Calculated properties

## tetragonal InB<sub>4</sub>PSb<sub>4</sub> [I-4, tetragonal]
r2SCAN results
energy of formation: 0.3 eV/atom

## Co2In [P63/mmc]
PBEsol results
density of states within about 0.2 eV of the Fermi level: 1.833 states/eV per atom
spin polarisation near the Fermi level: -68.24 %
largest spin moment on one atom: 1.504 μB

## orthorhombic AgC<sub>6</sub>F<sub>5</sub> [Cmcm, orthorhombic], +2.25% [001]/[100] shear strain
GW (G0W0@r2SCAN) results
calculated band gap: 5.0 eV

## tetragonal SiSe<sub>2</sub> [I-42d, tetragonal], under 6 GPa pressure
HSE06 results
mean electron mass: 0.36 m_e

## orthorhombic LaY<sub>2</sub>RhPd<sub>2</sub>Sn<sub>3</sub> [Amm2, orthorhombic]
MACE-MPA-0 (machine-learned potential) results
volume: 23 Å³/atom

## rhombohedral Ga<sub>3</sub>AlPSb<sub>3</sub> [R3m, rhombohedral], under biaxial strain of +0.5% in the (0001) plane
r2SCAN results
density of states within about 0.2 eV of the Fermi level: 0.033 states/eV per atom
energy relative to the unstrained cell: 0.493 meV/atom
mean in-plane stress, positive in tension: 0.640 GPa

## tetragonal V<sub>5</sub>ReRu<sub>4</sub> [P4/mmm, tetragonal]
optPBE-vdW results
volume: 14 Å³/atom

## K4Ta3NbO12 [Im-3m], -2% biaxial strain in the (111) plane
r2SCAN-L results
volume: 13 Å³/atom

## cubic SiBr<sub>4</sub> [I-43m, cubic]
r2SCAN+D3(BJ) results
hole mass (harmonic mean over directions): 1.618 m_e

## Fe7Ga [I4/mmm]
PBEsol results
elastic constant C33: 221.6 GPa
elastic constant C44: 137.7 GPa
largest spin moment on one atom: 2.338 μB
Poisson's ratio (Hill average): 0.269
longitudinal speed of sound in a polycrystal: 5.574 km/s
transverse speed of sound in a polycrystal: 3.132 km/s

## Co6PtNi [C2/m], -1.2% uniaxial strain along [100]
PBEsol results
lattice constant a: 7.796 Å
lattice constant b: 3.565 Å
lattice constant c: 7.110 Å
density: 11.42 g/cm³
mean distance to the nearest neighbour: 2.422 Å
shortest distance from Ni to its first shell of neighbours: 2.425 Å

## Bi4STe5 [Cm], +2.25% shear strain between [010] and [001]
HSEsol results
calculated band gap: 0.8 eV

## orthorhombic BeHg<sub>2</sub>SSe<sub>2</sub> [Cmc2<sub>1</sub>, orthorhombic]
mBEEF results
hole mass (harmonic mean over directions): 0.215 m_e

## monoclinic Au<sub>3</sub>BiSe<sub>4</sub> [C2/m, monoclinic]
HSE06 results
density of states within about 0.2 eV of the Fermi level: 0.150 states/eV per atom

## triclinic Al<sub>5</sub>GaSb<sub>5</sub>As [P1, triclinic]
PET-OMAD-S+D3(BJ) (machine-learned potential) results
volume: 27 Å³/atom

## orthorhombic Zn<sub>2</sub>PN<sub>3</sub> [Cmce, orthorhombic]
PBEsol results
calculated band gap: 1.6 eV
measured: Zn2PN3 (Cmc21): band gap 3.7 eV (powder, diffuse reflectance)

## cubic Rb<sub>3</sub>RhH<sub>6</sub> [Fm-3m, cubic]
HSE06 results
calculated smallest direct gap: 4.556 eV

## monoclinic SiH<sub>4</sub> [C2/c, monoclinic], under 8 GPa pressure
r2SCAN0 results
onset of strong absorption (10 per μm): 8.045 eV
reflectance at 589 nm: 8.647 %
refractive index at 589 nm: 1.833
extinction coefficient at 589 nm: 0.000
refractive index at 193 nm: 2.172
extinction coefficient at 193 nm: 0.000

## tetragonal Co<sub>6</sub>SiSb [P4/mmm, tetragonal]
MACE-MPA-0 (machine-learned potential) results
energy of formation: -0.1 eV/atom

## TiO [F-43m]
r2SCAN results
density of states within about 0.2 eV of the Fermi level: 0.958 states/eV per atom
mean Fermi velocity: 2.898 10⁵ m/s
spin polarisation near the Fermi level: 42.83 %
largest spin moment on one atom: 0.289 μB
energy relative to the P-62m structure: 452.9 meV/atom

## orthorhombic Pb<sub>4</sub>SnSe<sub>2</sub>Te<sub>3</sub> [Imm2, orthorhombic], under biaxial strain of +3% in the (010) plane
r2SCAN results
hole mass (harmonic mean over directions): 0.175 m_e
energy relative to the unstrained cell: 12.36 meV/atom
mean in-plane stress, positive in tension: 1.948 GPa

## orthorhombic In<sub>4</sub>B<sub>3</sub>P<sub>7</sub> [Imm2, orthorhombic]
r2SCAN results
remark: doubtful
mean electron mass: 0.33 m_e

## tetragonal Fe<sub>2</sub>CoPtNi<sub>2</sub> [P4mm, tetragonal]
LDA results
elastic constant C13: 197.9 GPa
elastic constant C33: 318.9 GPa
elastic constant C44: 135.0 GPa
largest spin moment on one atom: 2.577 μB
magnetocrystalline anisotropy (positive for an easy axis): 0.342 meV/atom
magnetocrystalline anisotropy per volume (positive for an easy axis): 4.883 MJ/m³

## tetragonal SrCaZr<sub>2</sub>O<sub>6</sub> [P4/mmm, tetragonal]
SevenNet-0 (machine-learned potential) results
remark: without LO-TO splitting
top optical phonon: 832 cm-1

## Ni2CoCuSn4 [P-3m1]
SCAN+rVV10 results
calculated band gap: 0.0 eV

## C4H8N10O8 [P-1], at 1.5 GPa
HSEsol results
calculated band gap: 3.6 eV

## YZn4Ga [Cmmm]
PET-OMat-S (machine-learned potential) results
bulk modulus: 73 GPa

## cubic CrZn<sub>12</sub> [Im-3, cubic], keeping the CrAl<sub>12</sub> lattice
HSE06 results
density of states within about 0.4 eV of the Fermi level: 0.306 states/eV per atom
spin polarisation near the Fermi level: 3.73 %
largest spin moment on one atom: 3.891 μB

## Al2TiO5 [Pnnm], +1% biaxial strain in the (010) plane
r2SCAN results
volume: 12 Å³/atom

## orthorhombic Mg<sub>3</sub>Y<sub>3</sub>Hg<sub>3</sub>TlIn<sub>2</sub> [Imm2, orthorhombic], +0.75% [010]/[001] shear strain
HSE06 results
density of states within about 0.4 eV of the Fermi level: 0.260 states/eV per atom

## In2Ga2PSb3 [P4mm]
PBEsol results
density: 6.401 g/cm³
mean distance to the nearest neighbour: 2.731 Å
lattice constant a: 3.886 Å
lattice constant c: 13.15 Å
mean distance from the P site to its 6 nearest neighbours: 2.680 Å

## C6H6Al2F2O4 [P-1]
LDA results
remark: doubtful
hole mass (harmonic mean over directions): 2.026 m_e